Computed values

In the lab, CuO (C2/c) shows a volume of 9.85 Å³/atom (diffraction). Calculations on CuO (I4/m, #87) with DFT (PBEsol) yield a volume of 11.3 Å³/atom.
Experimentally, FeSO4 (Pnma) has a volume of 11.81 Å³/atom (293 K, diffraction). With r2SCAN meta-GGA, we obtain for FeSO$_4$ (Pmn2$_1$, #31) (remark: not the ground state) a volume of 11.1 Å³/atom.
Calculations on HfCoGe (P-62m, #189) with SevenNet-l3i5 (machine-learned potential) yield a volume of 15.2 Å³/atom.
Calculations on Sc$_2$FeIn (P4/mmm, #123) with r2SCAN meta-GGA yield a volume of 18.6 Å³/atom.
With MS-PBEl, we obtain for Fr4Mg2Se3S (Cm) a volume of 39.9 Å³/atom.
As measured, MgPbF6 (R-3) has a volume of 13.88 Å³/atom (diffraction). With r2SCAN meta-GGA, we obtain for MgPbF$_6$ (R-3, #148) a volume of 13.7 Å³/atom.
With PET-OMAD-S (machine-learned potential), we obtain for MgLaPt$_4$Al$_2$ (R-3m, #166) a volume of 17.5 Å³/atom.
Calculations on HgZn2SSe2 (Imm2) with PET-OMat-S (machine-learned potential) yield a volume of 24.6 Å³/atom.
With SevenNet-l3i5+D3(BJ) (machine-learned potential), we obtain for InGaS$_3$ (Cmc2$_1$, #36) a volume of 22.2 Å³/atom.
With r2SCAN meta-GGA, we obtain for L12 Ni$_3$Al a volume of 11.0 Å³/atom.
Calculations on CaCdPH (P6$_3$mc, #186) with DFT (PBEsol) yield a volume of 18.3 Å³/atom.
With PET-OMAD-S (machine-learned potential), we obtain for Ga$_3$Al$_2$AsNP$_3$ (C222$_1$, #20) a volume of 18.3 Å³/atom.
Calculations on InSiTe3 (P-31m) with HSE06+D3 yield a volume of 31.4 Å³/atom.
With HSE06 hybrid DFT, we obtain for Rb$_2$Li$_4$Ac$_2$BiSb$_3$ (Cm, #8) a volume of 32.4 Å³/atom.
Calculations on Rb$_2$Ag$_2$CdHgSe$_4$ (C222, #21) with DFT (PBEsol) yield a volume of 26.5 Å³/atom.
With DFT (PBEsol), we obtain for YLuSc$_2$InN$_5$ (C2, #5) a volume of 12.5 Å³/atom.
With DFT (PBEsol), we obtain for Ru3Co2Al5 (P2/m) a volume of 12.5 Å³/atom.
Calculations on LaGaN$_2$ (P3$_1$21, #152) with SOGGA yield a volume of 14.8 Å³/atom.
With r2SCAN meta-GGA, we obtain for SrWO4 (Cmc21) a volume of 13.5 Å³/atom.
With SevenNet-l3i5 (machine-learned potential), we obtain for SrPtIn$_2$ (P2$_1$/m, #11) a volume of 25.3 Å³/atom.
With r2SCAN+D3(BJ), we obtain for SrAuP (I4$_1$md, #109) a volume of 22.7 Å³/atom.
Calculations on Ir$_3$Pt (R-3m, #166) with r2SCAN meta-GGA yield a volume of 14.5 Å³/atom.
With r2SCAN meta-GGA, we obtain for Sc$_{12}$Ga$_2$AlZn (Imm2, #44) a volume of 21.3 Å³/atom.
Calculations on Al2Ga3N3As2 (C2) with MS-PBEl yield a volume of 15.1 Å³/atom.